Volume: calculated and measured

RbHgF3 (Pm-3m)
- calculated, RPBE: 20.24 Å³/atom
- calculated, WC: 18.82 Å³/atom
- calculated, AM05: 19.11 Å³/atom
- calculated, CHGNet 0.3.0 (machine-learned potential): 19.71 Å³/atom
- calculated, SevenNet-0 (machine-learned potential): 19.88 Å³/atom
- calculated, DFT-PBE: 19.8 Å³/atom
- measured: 17.86 Å³/atom (diffraction)

K3Sb(NO3)3F3 (Cmc21)
- calculated, DFT-r2SCAN: 15 Å³/atom
- measured: 15.19 Å³/atom (diffraction)

Ce3Ni2Sn7 (Cmmm)
- calculated, DFT-r2SCAN: 24.15 Å³/atom
- measured: 23.71 Å³/atom (diffraction)

La5CuTi2O7S5 (Pnma)
- calculated, DFT-r2SCAN: 17.54 Å³/atom
- measured: 17.51 Å³/atom (diffraction)

CuO (Cc)
- calculated, r²SCAN+U: 10.03 Å³/atom
- measured: 10.19 Å³/atom (diffraction)
- measured: 10.16 Å³/atom (diffraction)

AgBiSCl2 (Cmcm)
- calculated, DFT (LDA): 22.26 Å³/atom
- calculated, SevenNet-l3i5+D3(BJ) (machine-learned potential): 23.55 Å³/atom
- calculated, DFT-PBEsol: 23.24 Å³/atom
- calculated, DFT-PBE: 25.15 Å³/atom
- calculated, DFT-HSE06: 24.82 Å³/atom
- calculated, rev-vdW-DF2: 23.93 Å³/atom
- calculated, optB86b-vdW: 23.9 Å³/atom
- calculated, DFT-r2SCAN: 24.34 Å³/atom
- measured: 24.02 Å³/atom (diffraction)

Ba3In2(HPO3)6 (R-3)
- calculated, DFT-r2SCAN: 14.2 Å³/atom
- measured: 13.95 Å³/atom (293 K, diffraction)

cubic RbClO4
- calculated, rev-vdW-DF2: 18.42 Å³/atom
- calculated, DFT-r2SCAN: 18.39 Å³/atom
- measured: 18.65 Å³/atom (diffraction)